At the EAM (force field) level, Ag5Zr in P4/mmm, No. 123 shows a C44 of 51.69 GPa, a VRH Poisson's ratio of 0.381, a longitudinal wave velocity of the polycrystalline aggregate of 3.728 km/s, a transverse sound velocity vt of the polycrystalline aggregate of 1.636 km/s and a Debye temperature from elastic constants of 209.1 K. At the DFT-PBEsol level, a (100) film of Al2SrZn2 (about 8 Å thick (on the ordered crystal's own axes), with Si for the outermost Al) shows a work function Φ of 3.68 eV. At the DFT-r2SCAN level, neutral Ru_La in Ge2LaRu2Sr in P4mm, No. 99 (24-atom cell) shows an average DOS within approximately ±0.4 eV of the Fermi level of 0.703 states/eV per atom. As measured, Sr2Mn3As2O2 (I4/mmm) has an ordered moment of 3.5 μB (for Mn, 4 K, neutron powder diffraction). At the DFT-r2SCAN level, Sr2Mn3As2O2 in I4/mmm shows an average DOS within approximately ±0.2 eV of the Fermi level of 0.363 states/eV per atom, a spin polarization ratio near the Fermi energy of -20.31 % and a largest on-site spin moment of 4.266 μB. At the r2SCAN+D3(BJ)-ATM level, Br2NbO in C2, No. 5 shows a V/N of 23.2 Å3/atom. At the DFT-HSE06 level, the (110) surface of V4CrIr5 in P4/mmm (7.6 Å film) (remark: doubtful: it includes the strain energy of another functional's geometry) shows an E_surf of 3.31 J m-2. At the DFT-r2SCAN level, Sn_Au in purple plague (Al2Au) in Fm-3m, No. 225 (7.69% Sn) shows a cell length a of 6.039 Å, a mean distance between the dopant and its 8 nearest neighbours of 2.790 Å and a per-atom volume change ΔV/V0 of 1.429 %. According to DFT-HSE06, AsSc3Te2 (010) in C2/c, No. 15 (6.0 Å film) (remark: doubtful: it includes the strain energy of another functional's geometry) has an E_surf of 1.13 J m-2. At the SCAN+rVV10 level, Ga3Mg4SnSr4 in Pm, No. 6 shows an average DOS within approximately ±0.4 eV of the Fermi level of 0.575 states/eV per atom. At the r2SCAN+rVV10 level, AlCoRhRu (11-20) in P3m1, No. 156 (4.1 Å film) shows an average DOS within approximately ±0.2 eV of the Fermi level of 0.757 states/eV per atom, a spin polarization ratio near the Fermi energy of -33.09 % and a largest on-site spin moment of 2.217 μB. At the HSE03 level, a (10-10)-oriented surface of kotulskite (PdTe) (7.2 Å film) shows a work function Φ of 4.90 eV. According to LDA (VWN), MoPd2 (0001) in R-3m, No. 166 (20.2 Å film) has a computed band gap of 0.00 eV. At the HSE06+D3 level, a sheet of HfS4Sn in Pmc21, No. 26 (1 layer) shows an E_vac − E_CBM of 6.01 eV. At the DFT-r2SCAN level, CdGaNO in Pca21 shows a hole conductivity effective mass (directional harmonic mean) of 0.408 m₀. According to DFT-HSE06, CrRh2Te4 (110) in C2/m, No. 12 (7.5 Å film) has a work function Φ of 4.88 eV. At the vdW-DF3-opt2 level, a sheet of PtSe4Te shows an IP of 5.29 eV.